Simulation summary

1. Hf5TiN6 [P4/mmm], -2% axial strain in the [100] direction: PBEsol atomic volume 11.0 A^3/atom
2. RbW2O6 [Fd-3m], ε_biax = -1.6% in the (001) plane: LDA ⟨σ∥⟩ (tension positive) -4.033 GPa
3. L11 PtCu: PBEsol mean carrier speed at the Fermi energy 7.157 10⁵ m/s
4. Co2NiSi6 [I4/mmm]: PBEsol density of electronic states g(E) within roughly 0.2 eV on either side of the Fermi level 0.240 states/eV per atom
5. PtNi3AuZn3 [P-4m2], ε_biax = -0.8% in the (100) plane: PBE atomic volume 13.3 A^3/atom
6. Sr3PbF8 [Cmmm]: PBE+D3 (remark: doubtful) hole conductivity effective mass (directional harmonic mean) 4.264 mₑ
7. FeSi [Fm-3m]: PBE (remark: not the ground state) formation energy 0.26 eV/atom [experiment: FeSi (P213): formation enthalpy = -0.40762 eV/atom (298 K)]
8. layered α-LiAlO2: rigid-ion Morse (force field) softest optical mode frequency at q = 0 (negative if unstable) 298.0 cm-1
9. LuScTaNbO8 [P2], +1.5% biaxial strain in the (010) plane: PBEsol electron effective mass m* 3.48 mₑ
10. Cd3F2Br2Cl2 [Fmmm], +1% axial strain in the [001] direction: HSE06@PBE computed direct band gap 3.338 eV
11. InGa2As3 [P3m1]: PBEsol unit-cell parameter a 4.104 Å, cell length c 10.09 Å, density ρ 5.405 g/cm^3, nearest-neighbor distance averaged over all atoms 2.478 Å, minimum distance from As to its nearest neighbors 2.444 Å, largest As–ligand distance in the first coordination shell 2.629 Å
12. NiSi2 [Fm-3m]: PBE atomic volume 13.5 A^3/atom [experiment: volume = 13.17 Å³/atom (diffraction)]